{"formula": "RuCo", "sg": "Pm-3m, cubic", "xc": "PBE", "volume [Å³ per atom]": 12.5}
{"formula": "Si2GeN4", "sg": "P2_1/m, monoclinic", "case": "uniaxially strained by +2% along [100]", "xc": "LDA", "lattice constant a [Å]": 7.855, "lattice constant b [Å]": 2.944, "lattice constant c [Å]": 7.721, "density [g/cm³]": 3.986, "mean distance to the nearest neighbour [Å]": 1.743, "shortest distance from Ge to its first shell of neighbours [Å]": 1.805}
{"formula": "wurtzite MgTe", "xc": "MACE-MPA-0+D3(BJ) (machine-learned potential)", "remark": "without LO-TO splitting", "highest zone-center phonon [cm⁻¹]": 255}
{"formula": "MnTe", "sg": "Fm-3m, cubic", "case": "non-spin-polarized", "xc": "PBEsol", "lattice constant a [Å]": 5.216, "density [g/cm³]": 8.543, "mean distance to the nearest neighbour [Å]": 2.608, "lab value": "MnTe (hexagonal, P63/mmc): density 6 g/cm³ (298 K)"}
{"formula": "AgCuCl2", "sg": "R-3m", "xc": "PBE", "remark": "doubtful: it includes the strain energy of another functional's geometry", "formation energy [eV per atom]": -0.32}
{"formula": "HfZrTi2O8", "sg": "P422, tetragonal", "xc": "PBEsol", "volume [Å³ per atom]": 10.3}
{"formula": "Pb2BiNbO6", "sg": "P4/mmm", "xc": "LAK", "remark": "doubtful: it includes the strain energy of another functional's geometry", "formation energy [eV per atom]": -1.68}
{"formula": "kesterite-type Cu2ZnSnS4", "xc": "PBE", "volume [Å³ per atom]": 20.5, "lab value": "volume 20.02 Å³/atom (293 K, diffraction)"}
{"formula": "beta-AlNi", "xc": "PBEsol", "remark": "without LO-TO splitting", "highest zone-center phonon [cm⁻¹]": 303}
{"formula": "Mo", "sg": "Im-3m", "xc": "PBE", "volume [Å³ per atom]": 15.8, "lab value": "volume 15.58 Å³/atom (diffraction)"}
{"formula": "InGaAl2N4", "sg": "P-42m, tetragonal", "case": "(100) in-plane biaxial strain of +3%", "xc": "HSE06@PBE", "theoretical band gap [eV]": 2.94}
{"formula": "VAu4", "sg": "I4/m, tetragonal", "xc": "PBE", "remark": "not the ground state", "volume [Å³ per atom]": 17.2}
{"formula": "Y2Sc3AlN6", "sg": "Cm, monoclinic", "xc": "PET-OMAD-S (machine-learned potential)", "remark": "without LO-TO splitting", "highest zone-center phonon [cm⁻¹]": 691}
{"formula": "MnFeF4", "sg": "Cmmm, orthorhombic", "xc": "PBEsol", "volume [Å³ per atom]": 12.4}
{"formula": "LaAgO2", "sg": "R-3m, rhombohedral", "xc": "MACE-MPA-0 (machine-learned potential)", "volume [Å³ per atom]": 20.0}
{"formula": "Sn2ZrTiO6", "sg": "P4mm, tetragonal", "xc": "PBE+U", "theoretical band gap [eV]": 1.49}